We ran r2SCAN+D3(BJ) on C23H25NO4 (space group P-1) (pressurized to 1 GPa) and found that its volume is 9 Å3/atom. In the lab, C23H25NO4 (P-1) at ambient pressure shows a volume of 9.66 Å³/atom (173 K, diffraction). When CoNi3Sn2 (space group P-3m1) (-3.6% biaxial strain in the (0001) plane) is calculated with PET-OMat-S (machine-learned potential), the volume is 13 Å3/atom. When VTa8 (space group I4/mmm) is calculated with DFT (LDA), the volume is 17 Å3/atom. When Ca2AuO2Cl (space group R-3m) is calculated with hybrid DFT (HSE06), the volume is 19 Å3/atom. We ran r2SCAN+rVV10 on WRhNi2 (space group P4/mmm) and found that its volume is 12 Å3/atom. We ran DFT (r2SCAN) on Sc4PtNi2Al (space group R-3m) (-1.5% (0001) biaxial strain) and found that its volume is 17 Å3/atom. We ran DFT-PBEsol on Cd2BeS2Se (space group Imm2) and found that its volume is 22 Å3/atom. When ZrHg2Sb (space group I-4m2) (-2.4% (001) biaxial strain) is calculated with hybrid DFT (HSE06), the volume is 22 Å3/atom. We ran DFT (r2SCAN) on Ca2PdAu3In2 (space group P3m1) (-1% biaxial strain in the (0001) plane) and found that its volume is 22 Å3/atom. We ran rVV10 on HgSnSeTe (space group P4/mmm) and found that its volume is 29 Å3/atom. We ran DFT-PBEsol on U2Co3Si (space group P63/mmc) (+1.2% (0001) biaxial strain) and found that its volume is 14 Å3/atom. We ran hybrid DFT (HSE06) on InB3N4 (space group Amm2) (-0.75% biaxial strain in the (010) plane) and found that its volume is 10 Å3/atom. We ran DFT (r2SCAN) on Zr3TaC2 (space group C2/m) and found that its volume is 16 Å3/atom. We ran rev-vdW-DF2 on NbW2MoSe8 (space group Imm2) and found that its volume is 21 Å3/atom. We ran DFT (LDA) on HfSn4S4Se6 (space group P3m1) (-1% (0001) biaxial strain) and found that its volume is 23 Å3/atom. We ran DFT (LDA) on Fe2WCSn (space group P4/mmm) (-2% biaxial strain in the (001) plane) (remark: doubtful) and found that its volume is 12 Å3/atom. We ran SevenNet-l3i5 (machine-learned potential) on Cu2HgSnTe4 (space group Fmm2) and found that its volume is 31 Å3/atom. We ran MEAM (force field) on Pt5Cu (space group P-62m) and found that its volume is 15 Å3/atom. When Cd4Hg2SeSTe4 (space group C222) (+0.5% (001) biaxial strain) is calculated with GAM, the volume is 36 Å3/atom. We ran DFT-PBEsol on Zn2Al3 (space group P-3m1) and found that its volume is 17 Å3/atom. When KCu4As3 (space group P4/mmm) is calculated with DFT-PBEsol, the volume is 18 Å3/atom. When MnCo2B4 (space group Immm) is calculated with DFT-PBEsol, the volume is 7 Å3/atom. When ordered TaW0.8Mo0.2 (space group P4/mmm) (under uniaxial strain of +1.5% in the [110] direction) is calculated with PET-MAD-S 1.6 (machine-learned potential), the volume is 17 Å3/atom. We ran DFT (r2SCAN) on In6GaN7 (space group R3) (-1.2% uniaxial strain along [1-100]) and found that its volume is 15 Å3/atom. When Cs3FeO4 (space group I4/mmm) is calculated with DFT-PBEsol, the volume is 22 Å3/atom. When simple hexagonal silicon (space group P6/mmm) (unrelaxed symmetry: Cmcm) is calculated with MACE-MPA-0 (machine-learned potential), the volume is 15 Å3/atom. Experiment gives Si (Fd-3m) a volume of 20.02 Å³/atom (298 K, diffraction). When VMoSi (space group Pnma) is calculated with DFT (r2SCAN), the volume is 14 Å3/atom. When TiZnAl (space group P63/mmc) is calculated with PET-OMat-S (machine-learned potential), the volume is 16 Å3/atom. When cubic perovskite sodium tantalate is calculated with DFT (LDA), the volume is 12 Å3/atom. Measurements on it find a volume of 12.15 Å³/atom (diffraction). We ran PET-OMAD-S (machine-learned potential) on sodium lanthanum titanate (NaLaTi2O6) (space group P4/mmm) (+2% (100) biaxial strain) and found that its volume is 12 Å3/atom. When Zr5As4 (space group P63/mcm) is calculated with DFT-PBEsol, the volume is 18 Å3/atom. When Co3Pt5 (space group Cmmm) (ferromagnetic (100) planes stacked antiferromagnetically) is calculated with DFT-PBEsol, the volume is 13 Å3/atom.